Compound & Space group & Case & measured & Functional & Remark & Result \\
\hline
Zr2AuAg & Cmmm & - & - & r²SCAN & - & density of states within about 0.2 eV of the Fermi level 1.009 states/eV per atom; mean Fermi velocity 5.098 10⁵ m/s; Drude plasma energy (mean over directions) 6.603 eV; resistivity times mean free path, ρλ (mean over directions) 6.702 10⁻¹⁶ Ω m² \\
SrPtTeO6 & P312 & -1.5% biaxial strain in the (0001) plane & - & GGA-PBEsol & - & energy relative to the unstrained cell 5.301 meV/atom; mean in-plane stress, positive in tension -4.027 GPa \\
Au3Ga3S3Te2Se & P31m, no. 157 & - & - & rVV10 & - & volume 25 Å³ per atom \\
Hf3Se4Te2 & P-3m1, no. 164 & - & - & rev-vdW-DF2 & - & computed band gap 0.0 eV \\
2H-WS2 & P63/mmc & +3.38% shear strain between [11-20] and [0001] & - & BEEF-vdW & - & lowest optical phonon at the zone centre (negative if imaginary) 12.57 cm⁻¹ \\
Ti2RuZn intermetallic & P4/mmm, no. 123 & +2% uniaxial strain along [001] & - & MS1 & - & volume 15 Å³ per atom \\
Ru2AgGa4 intermetallic & I4/mmm, no. 139 & - & - & BEEF-vdW & - & formation energy -0.1 eV per atom \\
Ca2Ag2SeTeF2 & P4mm, no. 99 & - & - & DFT-LDA & - & computed smallest direct gap 0.747 eV \\
YSc5WO12 (yttrium scandium tungsten oxide) & P1, no. 1 & - & - & GGA-PBEsol & - & shear modulus (Hill average) 79.29 GPa; Young's modulus (Hill average) 206.2 GPa; highest zone-centre vibration of the computed cell 817.8 cm⁻¹; energy of mixing from Sc6WO12 and Y6WO12 in the R-3 structure 6.661 meV/atom; Poisson's ratio (Hill average) 0.300; longitudinal speed of sound in a polycrystal 7.293 km/s \\
Mg2Cd2ZnTe5 & R3m & - & - & r²SCAN & - & lowest optical phonon at the zone centre (negative if imaginary) 21.67 cm⁻¹; mean electronic relative permittivity 6.464; long-wavelength refractive index (mean over directions) 2.542 \\
Si4GeSn3 & Cmm2 & - & - & HSE & without LO-TO splitting & highest zone-center phonon 439 cm⁻¹ \\
CdI2-type VI2 & P-3m1, no. 164 & -3% uniaxial strain along [1-100] & - & DFT-LDA & - & volume 29 Å³ per atom \\
Co8SiGe & P4/m, no. 83 & - & - & r²SCAN & - & density of states within about 0.4 eV of the Fermi level 0.759 states/eV per atom; spin polarisation near the Fermi level -56.67 %; highest zone-centre vibration of the computed cell 313.9 cm⁻¹; largest spin moment on one atom 1.722 μB; energy of mixing from Co4Si and Co4Ge in the I4/m structure 0.152 meV/atom \\
B1 AlN & - & -1.6% uniaxial strain along [111] & unstrained AlN (P63mc): volume = 10.43 Å³/atom (diffraction) & DFT-LDA & - & volume 8 Å³ per atom \\
LiCd2InS4 (lithium cadmium indium sulfide) & I-42m, no. 121 & - & - & HSE & without LO-TO splitting & highest zone-center phonon 341 cm⁻¹ \\
CrSnO2 (chromium tin oxide) & P6_3/mmc, no. 194 & +0.75% biaxial strain in the (11-20) plane & - & HISS & - & magnetic moment 0.7 μB per atom \\
Ga4Te3Se & Pm & - & - & RS-DDH & - & computed band gap 1.1 eV \\
InB4NAs4 & R3m & +2.4% biaxial strain in the (10-10) plane & - & GFN1-xTB (tight binding) & - & lowest optical phonon at the zone centre (negative if imaginary) 54.50 cm⁻¹ \\
SnTiS2Se2 & P3m1, no. 156 & at 2 GPa & - & r²SCAN+rVV10 & - & change in volume -5.319 % \\
Mg2ZnNi intermetallic & P4/mmm, no. 123 & - & - & DFT-LDA & - & density of states within about 0.2 eV of the Fermi level 0.369 states/eV per atom \\
Mg3Hg2Te5 (magnesium mercury telluride) & R3m, no. 160 & - & - & GGA-PBEsol & without LO-TO splitting & highest zone-center phonon 267 cm⁻¹ \\
GaVO4 (gallium vanadium oxide) & Cmcm, no. 63 & - & - & r²SCAN+D3(BJ) & without LO-TO splitting & highest zone-center phonon 965 cm⁻¹ \\
MgGeSe3 & R-3, no. 148 & - & - & MACE-MPA-0 (machine-learned potential) & - & shear modulus (Hill average) 12.89 GPa; Young's modulus (Hill average) 35.66 GPa; elastic constant C11 78.60 GPa; elastic constant C12 52.17 GPa; elastic constant C13 33.96 GPa; elastic constant C33 67.70 GPa \\
NbTiGe (niobium titanium germanide) & I4/mmm, no. 139 & - & - & SevenNet-l3i5 (machine-learned potential) & - & elastic constant C44 68.61 GPa; Poisson's ratio (Hill average) 0.354; longitudinal speed of sound in a polycrystal 5.870 km/s; transverse speed of sound in a polycrystal 2.789 km/s; elastic Debye temperature 367.5 K \\